ordered Mg0.5Zn0.5O in R-3m; DFT-r2SCAN; enthalpy of formation: -2.30 eV atom⁻¹
BaPbN2C2S2Cl2 in Pm, ε_[010] = -1.6%, uniaxial; DFT-PBEsol; volume: 21.3 Å³ per atom
InB3N2P2 in P3m1; DFT (LDA); density of states within about 0.2 eV of the Fermi energy: 0.190 states/eV per atom
HfSiO4 in Cmmm, +3% [010]/[100] shear strain; SCAN; directionally averaged hole effective mass (harmonic mean): 1.711 m₀; strain energy: 2.192 meV/atom; shear component of the stress tensor: 2.338 GPa
monoclinic ZrO2, ε_[001] = -1%, uniaxial; MACE-MPA-0 (machine-learned potential); strain energy: 0.796 meV/atom; tension-positive uniaxial stress: -2.029 GPa
Li2CuSn in F-43m, constrained to the Li2AuSn lattice; DFT-PBEsol (remark: without LO-TO splitting); highest Γ-point phonon frequency: 342 cm⁻¹
InGa3TeSe3 in P3m1, +2% biaxial strain in the (0001) plane; PBE+D3(BJ); strain energy: 5.454 meV/atom; mean in-plane stress σ∥ (positive = tensile): 1.556 GPa
ordered Hf0.25Zr0.5Ti0.25O2 in C222; DFT (LDA); volume: 13.1 Å³ per atom
ordered In0.6Al0.4Sb in C2, constrained to the Ga3Al2Sb5 lattice; DFT-r2SCAN; directionally averaged hole effective mass (harmonic mean): 0.164 m₀
KYF4 in R-3m, ε = -3.6% along [11-20], all other strain components zero; DFT-PBEsol; ⟨dNN⟩: 2.264 Å; shortest Y–X distance (X in the first shell): 2.138 Å; maximum distance from Y to its first-shell neighbors: 2.343 Å
TiO2 in Pnma; DFT-PBEsol; cell parameter a: 5.909 Å; length of lattice vector b: 3.718 Å; cell length c: 9.033 Å; mass per unit volume: 2.673 g cm⁻³; ⟨dNN⟩: 1.825 Å; minimum nearest-neighbour distance for Ti: 1.770 Å; vs experimental value: TiO2 (tetragonal 4/mmm): density = 4250 kg/m³ (single crystal)
MgTe in F-43m; DFT-PBEsol; orientationally averaged electronic relative permittivity εr,∞: 5.648; directionally averaged long-wavelength refractive index: 2.377; double refraction (ne − no): 0.000
SiGe5N8 in Pm; HSEsol; calculated bandgap energy: 4.06 eV
WMoCuAl5 in P4/mmm; DFT-PBE; volume: 14.8 Å³ per atom
RbCdI3 in P63mc; DFT-PBEsol; conduction-band effective mass: 0.62 m₀
Co3PdSi4 in R3, on the lattice of Co3NiSi4; DFT-PBEsol; ⟨dNN⟩: 2.294 Å; Pd-site bond length averaged over the 13 nearest neighbours: 2.541 Å
Cs5RbI6 in P-3m1; DFT (LDA); directionally averaged hole effective mass (harmonic mean): 1.121 m₀
B20 CoGe in P213; HSE03; calculated bandgap energy: 0.00 eV; vs experimental value: band gap = 0 eV (metallic, no gap)
α-Ta5Si3 in I4/mcm, -2% biaxial strain in the (110) plane; DFT-PBE; calculated bandgap energy: 0.00 eV; vs experimental value: unstrained Ta5Si3 (I4/mcm): band gap = 0 eV (metallic, no gap)
wolframite-type ScTaO4, ε_[001] = +3%, uniaxial; DFT-HSE06; calculated bandgap energy: 5.59 eV
ordered In0.25Ga0.25Al0.5P in P3m1, biaxially strained by +3% in the (0001) plane, cell otherwise fixed; PET-OMat-S (machine-learned potential) (remark: without LO-TO splitting); highest Γ-point phonon frequency: 412 cm⁻¹
AsSbSTe2 in R3m; DFT-r2SCAN (remark: doubtful: it includes the strain energy of another functional's geometry); enthalpy of formation: -0.08 eV atom⁻¹
YAl2Si2 in P-3m1; DFT-PBEsol; mass per unit volume: 3.368 g cm⁻³; ⟨dNN⟩: 2.581 Å; cell parameter a: 4.177 Å; cell length c: 6.495 Å; Y-site bond length averaged over the 6 nearest neighbours: 2.934 Å; vs experimental value: a = 4.195, c = 6.581 Å (diffraction)
Ag2In in Cm, biaxial ε∥ = -1.2%, (001) plane; DFT-PBE; density of states within about 0.2 eV of the Fermi energy: 0.273 states/eV per atom; strain energy: 1.844 meV/atom; mean in-plane stress σ∥ (positive = tensile): -1.157 GPa